First-principles data

Crystal  Space group  System  Theory  Remark  Theoretical lowest direct bandgap [eV]  experimental value
SnGeSeS3  P1, #1  -1% uniaxial deformation along [001]  r2SCANh  -  2.810  -
half-Heusler YNiBi  -  -1.5% equibiaxial strain in (001)  HSE06 hybrid DFT  -  1.602  -
SnO2  P3121  -  DFT (PBEsol)  -  1.735  SnO2 (rutile, P42/mnm): band gap 3.6 eV (direct, low temperature)
wurtzite AlSb  -  +0.75% equibiaxial strain in (0001)  PBE+D3  -  0.948  unstrained AlSb (F-43m): smallest direct gap 2.22 eV (300 K, optical)
ordered Cd0.5Zn0.5O  P3m1, #156  -  HSE06 hybrid DFT  -  1.432  -
Sr6N2BiAs  Fm-3m, #225  lattice fixed to that of Sr6N2BiSb  PBEsol+D3(BJ)  -  0.288  -
Hf2ZrGeO8  P2/m, #10  -0.5% equibiaxial strain in (001)  TPSS  -  2.793  -
ordered Ga0.125Al0.875P  Pm, #6  uniaxial [010] strain of +2%, laterally clamped  DFT-LDA  -  1.553  -
lanthanum chloride LaCl3  P6_3/m, #176  lattice fixed to that of LaBr3  DFT (PBE)  -  3.449  LaCl3 (hexagonal, P63/m): band gap 7.0 eV (single crystal, Ce-doped)
indium aluminum oxide InAlO3  P6_3/mmc, #194  +1% uniaxial deformation along [0001]  DFT (PBEsol)  -  2.567  -
cesium silver yttrium bromide Cs2AgYBr6  Fm-3m, #225  -  HSE03  -  4.816  -
epsilon-Bi2O3  -  +1% biaxial strain parallel to (100), zero out-of-plane strain  HSE06@PBE  -  3.382  unstrained Bi2O3 (β, tetragonal, P-421c): band gap 2.58 eV
InAgSi2O6  I-42m, #121  -  HSE06 hybrid DFT  -  2.671  -
tin oxide SnO  -  2D sheet, -0.8% equibiaxial in-plane strain  HSE06@PBE  -  3.622  -
SnSSe  P2/m, #10  -  PBE+D3(BJ)  -  0.922  -
Pb5ZnS5Se  P2, #3  -  HSE06 hybrid DFT  -  1.355  -
KNO3  R3m  +3% uniaxial strain along [1-100]  GW (G₀W₀@LDA)  -  7.185  -
rock-salt CaO  Fm-3m, #225  at 3 gigapascals  PBE+D3  doubtful  4.008  CaO (Fm-3m) at ambient pressure: smallest direct gap 7.08 eV (assigned to Γ though others put the least direct gap at X, at an unstated temperature)
ordered In0.5Al0.5P  P-4m2, #115  uniaxial [110] strain of +1%, laterally clamped  HSE06 hybrid DFT  -  2.256  In0.5Al0.5P (alloy, F-43m): smallest direct gap 2.61 eV (film, 6e+17 carriers per cm³, p-type cladding layer in laser structure, photoreflectance)
platinum sulfide PtS  P4_2/mmc, #131  +1.5% biaxial strain parallel to (001), zero out-of-plane strain  DFT (PBEsol)  -  0.444  PtS (tetragonal, B17, P42/mmc): band gap 0.64 eV (polycrystal, thermal gap, p-type)
ordered Si0.5Ge0.5  P3m1, #156  +2% uniaxial deformation along [0001]  HSE06 hybrid DFT  -  1.562  -
alpha-TeO2  -  -3.6% uniaxial deformation along [110]  WC  -  2.886  unstrained TeO2 (alpha-TeO2 (paratellurite), P41212): smallest direct gap 3.79 eV (powder, diffuse reflectance spectroscopy)
BaNi2P2O8  R-3, #148  +1.5% biaxial strain parallel to (10-10), zero out-of-plane strain  vdW-DF-cx  -  1.456  -
HfTiS4  Pc  -  HSE06 hybrid DFT  -  1.496  -
zinc-blende BN  -  -1.5% equibiaxial strain in (111)  GW (G₀W₀@PBE)  -  10.77  BN (hexagonal (layered), P63/mmc): smallest direct gap 6.42 eV (film, 300 K, photocurrent excitation spectroscopy)
ordered In0.75Al0.25P  P-43m, #215  -1.2% equibiaxial strain in (001)  PBE0@PBE  -  2.583  In0.75Al0.25P (alloy, P63mc): band gap 2.05 eV (nanostructure, 300 K, cathodoluminescence)
TiO2(B)  C2/m, #12  +3% equibiaxial strain in (001)  HSE03  -  4.117  unstrained TiO2 (anatase, I41/amd): smallest direct gap 3.98 eV (experiment quoted from earlier work)
ordered Hf0.5Zr0.5O2  P-4m2, #115  +3.6% equibiaxial strain in (001)  GW (G₀W₀@PBE)  -  5.126  -
zinc platinum fluoride ZnPtF6  R-3, #148  -  GW (G₀W₀@PBE)  -  5.125  -
GeSi5N8  Pm  +3% biaxial strain in the (001) plane, other dimensions held  revPBE  -  3.822  -
ordered SnSe0.5Te0.5  R-3m, #166  lattice fixed to that of Pb2SeTe  optB88-vdW  doubtful: the gap is so narrow that the bands may be crossed or inverted  0.109  -
Ca-Zr-Ag-Pb compound CaZrAg2Pb2  P-62m, #189  at 2 gigapascals  PBE0  -  0.913  -